DFT results

Task: estimate the revTPSS result for chalcopyrite CdSiAs2 (I-42d).
Answer: length of lattice vector a 5.920 Å and unit-cell parameter c 10.875 Å
Experiment gives CdSiAs2 (I-42d) a = 5.884, c = 10.882 Å (chalcopyrite, 298 K).

Task: estimate the PBE result for LiBaF3 (Pm-3m).
Answer: length of lattice vector a 4.036 Å
When it is measured, a = 3.993 Å (298 K, powder neutron diffraction).